crystal & symmetry & system & method & result & measured \\
\hline
zinc blende ZnS & - & - & PBEsol+U+D3(BJ)-ATM & mean electronic dielectric constant ε∞ 5.834; directionally averaged long-wavelength refractive index 2.416; double refraction (ne − no) 0.000 & electronic permittivity 5 (zincblende), refractive index 2.2645 (polycrystal, at 2000 nm, 295 K); ZnS (wurtzite, P63mc): size of the birefringence 0.004 (single crystal, at 1400 nm) \\
Pd-In compound Pd2In3 & P-3m1 & -1.6% biaxial strain in the (0001) plane & optB86b-vdW & average volume per atom 19.8 A^3/atom & - \\
Ca1 N2 O8 Sn1 & C2/m & - & r2SCAN meta-GGA & electron effective mass 0.65 m₀ & - \\
Ge1 Si2 Sn1 & R3m & at 4 GPa & OFR2 & DOS near EF (about ±0.2 eV) 0.061 states/eV per atom & - \\